First-principles data

| compound | symmetry | theory | remark | formation energy per atom [eV/atom] | expt. |
|---|---|---|---|---|---|
| rock salt BaO | Fm3̄m, No. 225 | DFT (PBE) | doubtful: it includes the strain energy of another functional's geometry | -2.50 | formation enthalpy = -548 kJ/mol (quoted experimental value) |
| ordered Ba₀.₅Ca₀.₅ReH₉ | P3̄m1, No. 164 | DFT (PBE) | - | -0.24 | - |
| vacancy-ordered double perovskite Rb₂PtCl₆ | - | DFT (PBE) | - | -1.27 | formation enthalpy = -1245.6 kJ/mol (298 K) |
| Ti₂GeO₆ | C2, No. 5 | SevenNet-0 (machine-learned potential) | - | -2.59 | - |
| TiMoC | P3m1, No. 156 | DFT (PBEsol) | - | -0.52 | - |
| NiSi2 | Fm-3m | DFT (r2SCAN) | doubtful: it includes the strain energy of another functional's geometry | -0.34 | formation enthalpy = -87.7 kJ/mol |
| Pd2Si | P-62m | SCAN | doubtful: it includes the strain energy of another functional's geometry | -0.75 | formation enthalpy = -240.2 kJ/mol, or -0.8297 eV/atom |
| NaAgP₄Bi₂Se₁₂ | P1, No. 1 | PET-OMat-S (machine-learned potential) | - | -0.26 | - |
| InGaSTe | C2 | PET-OMAD-S (machine-learned potential) | - | -0.32 | - |
| BaSnHfZrO₆ | Fmm2, No. 42 | revPBE | doubtful: it includes the strain energy of another functional's geometry | -2.69 | - |
| VSi₂ | Fddd, No. 70 | DFT (PBEsol) | doubtful: it includes the strain energy of another functional's geometry | -0.57 | VSi2 (hexagonal, P6222): formation enthalpy = -0.4339 eV/atom |
| TiNiGe | Pnma, No. 62 | MS2 | doubtful: it includes the strain energy of another functional's geometry | -0.72 | - |
| SrPbHfTiO6 | Pmmm | DFT (PBEsol) | - | -2.86 | - |
| TaW | Cmmm | PET-OMat-S (machine-learned potential) | - | -0.06 | - |
| ordered Ge₀.₅Si₀.₅O₂ | I4₁md, No. 109 | PBE+D3 | doubtful: it includes the strain energy of another functional's geometry | -2.18 | - |
| GaInO₃ | R3c, No. 161 | DFT (PBE) | doubtful: it includes the strain energy of another functional's geometry | -1.65 | - |